With DFT-PBE, we obtain for LiAuB2C2 (P-3m1, No. 164) a density of electronic states g(E) within roughly 0.2 eV on either side of the Fermi level of 0.270 states/eV per atom.
Calculations on NbVO5 (Cm, No. 8) (ε_biax = -1.6% in the (001) plane) with rSCAN yield an electron effective mass m* of 1.51 m0.
Calculations on LaGe2TaO6 (C2/m, No. 12) with MACE-MPA-0 (machine-learned potential) yield a polycrystalline shear modulus in the Voigt-Reuss-Hill approximation of 37.49 GPa and a Hill-averaged Young's modulus of 97.57 GPa.
With vdW-DF-cx, we obtain for MnIr6Ni5 (P4/mmm, No. 123) a net magnetic moment μ of 0.07 μ_B/atom.
With DFT-PBEsol, we obtain for ordered TiSi0.625Ge0.375 (P2/m, No. 10) a minimum first-shell coordination distance d_min of Ti of 2.572 Å and a longest Ti bond length in the first coordination shell of 3.013 Å.
With DFT (r2SCAN), we obtain for Na9Ga4 (Cmcm, No. 63) (ε_biax = +1% in the (001) plane) an energy difference ΔE with respect to the unstrained lattice of 0.737 meV per atom and an average of the two in-plane principal stresses (tension taken as positive) of 0.465 GPa.
Calculations on ordered Sr0.5Ca0.5SnO3 (Pmma, No. 51) (Pmma site ordering, fraction of unlike pairs = 33%) with DFT-PBE (remark: doubtful: it includes the strain energy of another functional's geometry) yield an energy relative to the ordered Imm2 structure of 2.988 meV per atom.
With DFT (LDA), we obtain for Ti3AlN (Pm-3m, No. 221) (+1% uniaxial deformation along [110]) a calculated E_gap of 0.00 eV.
Calculations on InCuBr3 (P21/c) with DFT-PBEsol yield a mean distance d_avg of the 6 nearest atoms from the Cu site of 2.643 Å.
Calculations on PbFe2SnO6 (Fm-3m) with DFT (LDA) yield a net magnetic moment μ of 0.69 μ_B/atom.
With LAK, we obtain for bcc W a density of electronic states g(E) within roughly 0.2 eV on either side of the Fermi level of 0.349 states/eV per atom, an average electron speed at the Fermi level of 8.522 10⁵ m/s, a polycrystalline shear modulus in the Voigt-Reuss-Hill approximation of 150.9 GPa, a Hill-averaged Young's modulus of 388.7 GPa, a second-order elastic constant C11 of 533.9 GPa and a second-order elastic constant C12 of 192.0 GPa. As measured, it has a shear modulus of 161 GPa (approximate value), a Young's modulus of 410 GPa (bcc, 293 K), a C11 of 523 GPa (bcc, single crystal, 298 K) and a C12 of 198 GPa (cubic, single crystal, 293 K).
With DFT-PBEsol, we obtain for alpha-PbO2-type GeO2 (remark: without LO-TO splitting) a highest optical phonon frequency at Γ of 784 cm-1. As measured, GeO2 (rutile-type, P42/mnm) has a highest zone-centre phonon of 873 cm⁻¹ (300 K, micro-Raman spectroscopy).